First-principles data

[HSE] Mg6SiO8 in Fm-3m, #225: theoretical band gap = 6.84 eV
[HSE] RbRh5S8 in C2/m, #12: theoretical band gap = 1.55 eV
[r²SCAN] ZrZn in Pm-3m: theoretical band gap = 0.00 eV
[r²SCAN] Os5AlSi4 in P4/mmm: theoretical band gap = 0.00 eV
[r²SCAN] elpasolite Cs2KScCl6: theoretical band gap = 4.53 eV
[HSE06 with spin-orbit coupling] LaSnBi in Cmcm, #63: theoretical band gap = 0.00 eV
[HSE] K3B6O10Br in R3m, #160: theoretical band gap = 6.70 eV
[DD-r2SCANH with spin-orbit coupling] Cs2As3 in Fmmm: theoretical band gap = 1.44 eV
[DD-RSH-CAM] BCl3 in P63/m, #176: theoretical band gap = 8.55 eV
[HSE] CdZr(PO4)2 in C2/m, #12: theoretical band gap = 5.55 eV
[HSE] cubic K2Sn2O3: theoretical band gap = 1.86 eV
[HSE] TlGaTe2 in I4/mcm, #140: theoretical band gap = 0.90 eV; vs observed: band gap = 0.84 eV (thermal gap from electrical transport)
[r²SCAN] Rb2AgAs in Cmcm, #63: theoretical band gap = 1.42 eV
[HSE] MgO2 in Pa-3: theoretical band gap = 6.35 eV; vs observed: MgO2 (Pa-3): optical gap = 4.41 eV (nanostructure, UV-Vis absorption)
[GGA-PBEsol] Cr2GaC MAX phase: theoretical band gap = 0.00 eV; vs observed: band gap = 0 eV (Cr2AlC type, a metal, no gap)
[r²SCAN] rutile-type CrO2: theoretical band gap = 0.00 eV
[r²SCAN] Cr2Se3 in P-31c, #163: theoretical band gap = 0.00 eV
[HSE] Mg2CdO3 in P-3m1, #164: theoretical band gap = 3.68 eV
[r2SCAN+U] Ca2VO3 in Immm, #71: theoretical band gap = 0.88 eV
[HSE] Ti3Sn7O20 in Cmmm: theoretical band gap = 3.75 eV
[r2SCAN+rVV10] TaNiTe5 in Cmcm, #63: theoretical band gap = 0.00 eV
[HSE] tetragonal Sr8Fe8O23: theoretical band gap = 0.00 eV
[HSE] thortveitite-type Sc2Si2O7: theoretical band gap = 6.39 eV
[GW (G0W0 from HSE06)] ordered Ga0.5Al0.5Sb in P-4m2, #115: theoretical band gap = 1.37 eV
[GGA-PBEsol] Ti3Zn2N in P4132: theoretical band gap = 0.00 eV
[HSE] HoTiO3Cl in C2/m (remark: 4f levels left out): theoretical band gap = 4.92 eV
[DD-r2SCANH] MgAl2SiN4 in I-42m, #121: theoretical band gap = 5.51 eV
[HSE] Na2HfSi2O7 in P-1: theoretical band gap = 6.48 eV
[r²SCAN] Rb2Au5In3 in C2/m, #12: theoretical band gap = 0.00 eV
[HSE] Ba3In(BO3)3 in R-3, #148: theoretical band gap = 5.46 eV
[r²SCAN] Th2MgB10 in Pbam, #55, NSP calculation: theoretical band gap = 0.00 eV
[HSE] CsLi2(OH)3 in Cmcm: theoretical band gap = 5.80 eV